Computed values

| compound | space group | case | expt. | theory | remark | result |
|---|---|---|---|---|---|---|
| CdTe | - | +3.6% strain along [001], no Poisson relaxation | - | AM05 | - | lowest optical phonon at the zone centre (negative if imaginary) 128.3 cm⁻¹ |
| cubic AgCs2F6Y | Fm-3m | +4.5% (110) biaxial strain | - | WC | - | volume 20.0 Å³ per atom |
| hexagonal GeMnNi | P6_3/mmc | ε_[1-100] = +3%, uniaxial | unstrained GeMnNi (GeMnNi type, hexagonal, P63/mmc): a = 4.066, c = 5.391 Å | GGA-PBE | - | lattice constant a 4.165 Å; lattice constant c 5.238 Å; density 8.036 g/cm³; mean distance to the nearest neighbour 2.451 Å; shortest distance from Ge to its first shell of neighbours 2.367 Å; longest distance from Ge to its first shell of neighbours 2.778 Å |
| NiAgSi4 | P4/mmm | at 6 GPa | - | revPBE | doubtful: it relaxed to a cell whose proportions differ from the given one's by over 8% | density of states within about 0.2 eV of the Fermi level 0.405 states/eV per atom |
| tetragonal Ba2F3Hf2N3 | P-4m2 | - | - | GGA-PBE | - | mean electron effective mass 0.53 electron masses |
| tetragonal HfNiO4Pb | I4mm | - | - | rVV10 | - | volume 13.1 Å³ per atom |
| orthorhombic GeO8Si2Sn | Immm | - | - | GGA-PBE | without LO-TO splitting | highest zone-center phonon frequency 842 cm⁻¹ |
| orthorhombic LiNa5S6 | Amm2 | - | - | HSE06@PBE | - | calculated band gap 1.72 eV |
| cubic CNb | - | +1.6% biaxial strain in (001), no Poisson relaxation | unstrained CNb (Fm-3m): band gap 0 eV (a metal, no gap) | PBE+SOC | - | calculated band gap 0.00 eV |
| hexagonal Al5Mo | P6_322 | - | - | MACE-MPA-0 (machine-learned potential) | - | formation energy -0.25 eV per atom |
| rhombohedral PbS2Zn | R3m | - | - | rev-vdW-DF2 | - | density 5.325 g/cm³; mean distance to the nearest neighbour 2.471 Å; lattice constant a 3.922 Å; lattice constant c 23.65 Å; mean distance from the Zn site to its 4 nearest neighbours 2.376 Å |
| monoclinic As4Ga5P | Cm | - | - | r²SCAN | - | volume 22.2 Å³ per atom |
| tetragonal BiHf2NaO6 | P4/mmm | - | - | GGA-PBEsol | - | density 8.481 g/cm³; mean distance to the nearest neighbour 2.188 Å; lattice constant a 4.050 Å; lattice constant c 8.176 Å; mean distance from the Hf site to its 6 nearest neighbours 2.043 Å |
| trigonal ReSe3TeW | P3m1 | - | - | r²SCAN | doubtful: it includes the strain energy of another functional's geometry | formation energy -0.22 eV per atom |
| Au | - | - | shear modulus 27.6 GPa, Young's modulus 78 GPa (isotropic), C11 186 GPa (single crystal, 298 K, adiabatic), C12 162.98 GPa (single crystal, 296.5 K) | optB88-vdW | - | density of states within about 0.2 eV of the Fermi level 0.293 states/eV per atom; mean Fermi velocity 13.19 10⁵ m/s; shear modulus (Hill average) 18.29 GPa; Young's modulus (Hill average) 52.67 GPa; elastic constant C11 160.1 GPa; elastic constant C12 139.9 GPa |
| trigonal Cd4S3Te | P3m1 | - | - | PET-MAD-S 1.6 (machine-learned potential) | without LO-TO splitting | highest zone-center phonon frequency 291 cm⁻¹ |
| tetragonal Pb2SSe | P4/mmm | +1.2% (110) biaxial strain | unstrained PbS0.5Se0.5 (alloy, Fm-3m): band gap 0.33 eV (300 K) | LDA | - | calculated band gap 0.00 eV |
| rhombohedral CdMgO6W2 | R3 | - | - | vdW-DF | - | density of states within about 0.2 eV of the Fermi level 0.570 states/eV per atom |
| Ta2NbC3 | Immm | - | - | r²SCAN | - | formation energy -0.72 eV per atom |
| rhombohedral Co6Fe8Tb2Tl3 | R-3m | - | - | GGA-PBE | - | volume 15.4 Å³ per atom |
| Bi2TiAlO6 | Fm-3m | - | - | GGA-PBEsol | - | lattice constant a 7.687 Å; density 8.610 g/cm³; mean distance to the nearest neighbour 2.062 Å |
| monoclinic AsBeClMn | Cm | same cell size and shape as BeMnPCl | - | rev-vdW-DF2 | - | net magnetic moment 0.00 μB per atom |
| S2W | - | 2D sheet, ε_biax = -0.8% in plane | - | WC | - | lowest optical phonon at the zone centre (negative if imaginary) 295.4 cm⁻¹ |
| tetragonal CdO2Sn | P4/nmm | P = 0.5 GPa | - | PBE+D3(BJ) | - | hole mass (harmonic mean over directions) 0.765 m_e |